DFT results

Crystal; Symmetry; Case; experimental value; Theory; V/N [Å^3/atom]
orthorhombic Lu5Fe2B7; #65; -; -; PBE; 14.5
Hf5ZrN6; P-6m2; -2.4% biaxial strain in the (11-20) plane; -; PBE; 11.3
L12-ordered Fe3Pt; -; (001) biaxial strain, ε = +1.2%; unstrained Fe3Pt (Pm-3m): volume 12.97 Å³/atom (diffraction); MEAM (force field); 12.7
CsCl-type RbCl; -; under uniaxial strain of +3.6% in the [110] direction; unstrained RbCl (Fm-3m): volume 35.63 Å³/atom (diffraction); PBEsol; 29.9
SnSi2; Fm-3m; -; -; r2SCAN; 23.0
MnFePtCo5; Pmmm; -; -; PBE; 11.9
rhombohedral RuNiSi4; #166; at 3 gigapascals; -; PBEsol; 13.7
monoclinic NbTi3O8; #10; -; -; PBEsol; 10.7
orthorhombic ZrTiO4; #65; under uniaxial strain of +2% in the [100] direction; -; LAK; 12.0
GeZrS3O; Amm2; -; -; PBE; 19.0
tetragonal MnNiAl4; #139; -; -; PBE; 15.4
rocksalt BaS; #225; -; volume 32.58 Å³/atom (diffraction); PET-MAD-S 1.6+D3(BJ) (machine-learned potential); 32.6